Calculated properties

Task: estimate the HSE06@PBE result for the (001) surface of rock-salt PbTe [Fm-3m] (6.4 Å film).
Answer: conduction band minimum below the vacuum level 3.09 eV
In experiments on PbTe (Fm-3m), the electron affinity is 4.6 eV (photoemission).

Task: estimate the PBEsol0 result for a free-standing 2D crystal of HfZrS$_2$Te$_2$.
Answer: conduction band minimum below the vacuum level 4.74 eV

Task: estimate the HSE06@PBE result for the (010) surface of GaAlN2 [Cm] (7.9 Å film).
Answer: conduction band minimum below the vacuum level 3.12 eV

Q: What does HSE06@PBE give for a (0001)-oriented surface of alpha-quartz GeO$_2$ (film 9.5 angstroms in thickness)?
A: The conduction band minimum below the vacuum level is 4.20 eV.

Q: What does r²SCAN give for a (0 0 1)-oriented surface of B1 ScN (film 11.3 angstroms in thickness)?
A: The conduction band minimum below the vacuum level is 3.28 eV.

Q: What does PBE+D3 give for a (0 1 0)-oriented surface of orthorhombic indium gallium antimonide (In$_2$GaSb$_3$) [#44] (film 6.8 angstroms in thickness)?
A: The conduction band minimum below the vacuum level is 4.41 eV.

Q: What does r²SCAN+rVV10 give for a 2D sheet of monoclinic aluminum chloride [C2/m, no. 12] (3 layers)?
A: The conduction band minimum below the vacuum level is 2.24 eV.

Task: estimate the r²SCAN result for a (0 0 1)-oriented surface of monteponite (CdO) (film 18.8 angstroms in thickness).
Answer: conduction band minimum below the vacuum level 4.78 eV

Task: estimate the HSE06@PBE result for the (010) surface of GaAl2Sb3 [Imm2] (19.6 Å film).
Answer: conduction band minimum below the vacuum level 3.83 eV

Task: estimate the GGA-PBE result for a (11$\bar{2}$0)-oriented surface of hexagonal yttrium gold germanide (YAuGe) [#186] (film 8.9 angstroms in thickness).
Answer: conduction band minimum below the vacuum level 3.78 eV

Task: estimate the GGA-PBEsol result for a sheet of Zr2S2TeSe.
Answer: conduction band minimum below the vacuum level 5.16 eV

Q: What does rev-vdW-DF2 give for a free-standing 2D crystal of 2H-WTe$_2$ (number of layers: 2)?
A: The conduction band minimum below the vacuum level is 3.85 eV.